{"compound": "Tb2In3Pb3", "space_group": "No. 47", "method": "r²SCAN+rVV10", "volume [Å³/atom]": 26}
{"compound": "CaPt", "space_group": "Cmcm", "method": "r2SCAN", "volume [Å³/atom]": 23}
{"compound": "ThSc2Fe9", "space_group": "No. 166", "method": "r2SCAN", "volume [Å³/atom]": 15}
{"compound": "spinel MnSc2Se4", "method": "r2SCAN", "volume [Å³/atom]": 25}
{"compound": "bixbyite scandium oxide", "system": "non-spin-polarized", "method": "HSE06", "volume [Å³/atom]": 12, "experiment": "Sc2O3 (Ia-3): volume = 11.89 Å³/atom (296 K, diffraction)"}
{"compound": "NaSbI4", "space_group": "No. 12", "method": "r²SCAN+rVV10", "volume [Å³/atom]": 39}
{"compound": "luzonite-type In0.25Ga0.75P", "method": "r2SCAN", "volume [Å³/atom]": 22}
{"compound": "DyCo2Ge2", "space_group": "No. 139", "method": "r2SCAN", "volume [Å³/atom]": 16}
{"compound": "HfVAs", "space_group": "No. 62", "method": "r2SCAN", "volume [Å³/atom]": 16}
{"compound": "Ba17Cr12SnS36", "space_group": "P1", "method": "HSE06", "volume [Å³/atom]": 24}
{"compound": "Heusler Co2TiSn", "space_group": "Fm-3m", "method": "r2SCAN", "volume [Å³/atom]": 14, "experiment": "volume = 13.91 Å³/atom (diffraction)"}
{"compound": "cubic perovskite barium metasilicate", "method": "r²SCAN+rVV10", "volume [Å³/atom]": 11}
{"compound": "α-PbAlO(BO3)", "method": "HSE06", "volume [Å³/atom]": 12, "experiment": "volume = 11.33 Å³/atom (diffraction)"}
{"compound": "CrTi7O8(SO4)8", "space_group": "P1", "method": "r2SCAN", "volume [Å³/atom]": 13}
{"compound": "GdZn", "space_group": "No. 221", "method": "r2SCAN", "volume [Å³/atom]": 23, "experiment": "volume = 23.68 Å³/atom (diffraction)"}
{"compound": "Mg3Fe4V6O24", "space_group": "No. 2", "method": "r2SCAN", "volume [Å³/atom]": 12}